PET-OMat-S (machine-learned potential) gives CdHgSSe [P3m1] a lowest optical phonon frequency at Γ (imaginary shown as negative) of 18.42 cm⁻¹.
GAM gives Mg<sub>3</sub>Al<sub>2</sub>O<sub>6</sub> [R3m, No. 160] an orientationally averaged effective hole mass (harmonic average) of 3.142 m0.
LDA predicts that ZrTiPbN2 [Cmcm] has a volume per atom of 17 Å³/atom.
MACE-MPA-0 (machine-learned potential) gives CaSnO3 [R-3] (-1% uniaxial strain along [11-20]) a volume per atom of 14 Å³/atom. In experiments on unstrained CaSnO3 (R-3), the volume is 13.29 Å³/atom (diffraction).
HSE06 gives tetragonal strontium molybdate(VI) ((001) biaxial strain, ε = -0.75%) a theoretical band gap E<sub>g</sub> of 5.3 eV.
CAM-B3LYP gives RbPtO<sub>6</sub>Cl [P312, No. 149] a theoretical band gap E<sub>g</sub> of 6.7 eV.
r2SCAN gives NbAuAl [P-6m2] (on the lattice of HfAuAl) an in-plane ρλ product of 25.59 10⁻¹⁶ Ω m² and a ρλ product along [001] of 17.08 10⁻¹⁶ Ω m².
HSE06 predicts that CoPt<sub>2</sub>Pd<sub>2</sub> [I4mm, No. 107] has a volume per atom of 15 Å³/atom.
PET-MAD-S 1.6 (machine-learned potential) gives BaCuGaGe<sub>2</sub> [I-4m2, No. 119] a volume per atom of 21 Å³/atom.
HSE06 gives layered perovskite K<sub>2</sub>SrTa<sub>2</sub>O<sub>7</sub> (at 9 gigapascals) a theoretical band gap E<sub>g</sub> of 3.6 eV. Measurements on K2SrTa2O7 (I4/mmm) at ambient pressure find a band gap of 3.8 eV (powder, diffuse reflectance).
PBEsol predicts that TaSiGe [P3<sub>2</sub>12, No. 153] (remark: without LO-TO splitting) has a highest optical phonon frequency at Γ of 363 cm⁻¹.
SCAN0 predicts that TiRuFeGe [F-43m, No. 216] has a theoretical band gap E<sub>g</sub> of 2.4 eV.
DD-r²SCANH gives Ag3AlGa2O6 [C2/m] a theoretical minimum direct energy gap of 2.976 eV.
SevenNet-0 (machine-learned potential) predicts that MnZnGa [P4/nmm, No. 129] has a volume per atom of 15 Å³/atom.
LMBJ predicts that HfAuGa [F-43m, No. 216] has an electron effective mass m* of 0.42 m0.
PET-MAD-S 1.6 (machine-learned potential) gives MgZn<sub>2</sub>Se<sub>3</sub> [P6<sub>3</sub>mc, No. 186] (remark: without LO-TO splitting) a highest optical phonon frequency at Γ of 337 cm⁻¹.
HSE06 gives CdGa<sub>4</sub>Bi<sub>4</sub>S [R3m, No. 160] a theoretical band gap E<sub>g</sub> of 0.0 eV.
r2SCAN gives La4NiPt3Bi4 [P-43m] a volume per atom of 27 Å³/atom.
AM05 gives Mn2CoSn [F-43m] (remark: doubtful: the run may have ended in a false, metastable or unconverged electronic or spin state) a spin polarization ratio near the Fermi energy of -59.73 % and a maximum atom-resolved spin moment of 3.261 μB.
PBEsol gives Sr<sub>2</sub>HfS<sub>4</sub> [I4/mmm, No. 139] (same cell size and shape as Ba<sub>2</sub>HfS<sub>4</sub>) an avg. NN distance r<sub>NN</sub> of 2.636 Å and a ⟨d⟩ from the Sr site to its 9 NNs of 3.344 Å.
SevenNet-l3i5 (machine-learned potential) predicts that CZGSe (Cu<sub>2</sub>ZnGeSe<sub>4</sub>) [I-4, No. 82] has a Voigt–Reuss–Hill shear modulus of 20.85 GPa, a Young's modulus (Voigt–Reuss–Hill average) of 55.95 GPa, a second-order elastic constant C<sub>11</sub> of 76.66 GPa, a second-order elastic constant C<sub>12</sub> of 50.18 GPa, a second-order elastic constant C<sub>13</sub> of 50.13 GPa and a second-order elastic constant C<sub>33</sub> of 76.43 GPa.
GLLB-SC gives Cd<sub>3</sub>Zn<sub>3</sub>SeTe<sub>5</sub> [P3m1, No. 156] ([0001] axis strained uniaxially by +1%) a theoretical band gap E<sub>g</sub> of 0.7 eV.
SevenNet-l3i5 (machine-learned potential) predicts that SrPd7 [Fm-3m] (remark: without LO-TO splitting) has a highest optical phonon frequency at Γ of 194 cm⁻¹.
HSE06 gives NaAgCdSiO<sub>4</sub> [I-4, No. 82] (remark: without LO-TO splitting) a highest optical phonon frequency at Γ of 870 cm⁻¹.
PBEsol predicts that Rb<sub>2</sub>LiSb [F-43m, No. 216] has a volume per atom of 33 Å³/atom.
mBEEF predicts that BeZnTe<sub>2</sub> [Cm, No. 8] (remark: doubtful: it includes the strain energy of another functional's geometry) has a formation energy of -0.5 eV/atom.
PBEsol gives SrPdGe<sub>3</sub> [I4mm, No. 107] a ρ(300 K) of 19 μΩ-cm.
Hartree-Fock predicts that SrCaNb<sub>2</sub>N<sub>2</sub>O<sub>4</sub> [I4mm, No. 107] has a maximum phonon frequency at Γ (simulation cell) of 1043 cm⁻¹.
r2SCAN predicts that Fe<sub>3</sub>Co<sub>4</sub>Ge [P4/mmm, No. 123] (at 4 gigapascals) has a net spin moment of 2.0 μ_B/atom.
AM05 predicts that RbNa<sub>2</sub>CuO<sub>2</sub> [I4/mmm, No. 139] (same cell size and shape as CsNa<sub>2</sub>CuO<sub>2</sub>) has a theoretical band gap E<sub>g</sub> of 1.5 eV.
r2SCAN predicts that high-temperature hexagonal barium monoaluminate ([0001] axis strained uniaxially by +3%) has an E<sub>strained</sub> − E<sub>unstrained</sub> of 7.803 meV per atom and a σ (uniaxial, tension positive) of 5.892 GPa.
PBEsol gives HfZr<sub>2</sub>VN<sub>4</sub> [I4/mmm, No. 139] (same cell size and shape as HfZr<sub>2</sub>NbN<sub>4</sub>) a net spin moment of 0.2 μ_B/atom.